DFT results

r2SCAN+rVV10 gives ordered Mg$_{0.8}$Cd$_{0.2}$Sb$_{2}$ (space group No. 80) a bulk modulus K of 35 GPa.
r2SCAN meta-GGA gives Co2 In1 Sc1 (space group No. 225) a bulk modulus K of 101 GPa.
r2SCAN meta-GGA predicts that C1 Hf1 Ta1 W2 (space group No. 123) has a bulk modulus K of 255 GPa.
Measurements on Au (Fm-3m) find a bulk modulus of 172 GPa. r2SCAN meta-GGA predicts that Au (space group Fm-3m) has a bulk modulus K of 154 GPa.
Measurements on Bi2Te3 (R-3m) find a bulk modulus of 37.4 GPa (at room temperature). r2SCAN+rVV10 gives Bi2Te3 (space group P-3m1) a bulk modulus K of 28 GPa.
r2SCAN meta-GGA gives TiOF (space group Pmn21) a bulk modulus K of 153 GPa.
r2SCAN meta-GGA predicts that SmB3O6 (space group Pca21) has a bulk modulus K of 157 GPa.
r2SCAN+U gives Mn1 Ni3 O12 Sc4 (space group No. 2) a bulk modulus K of 197 GPa.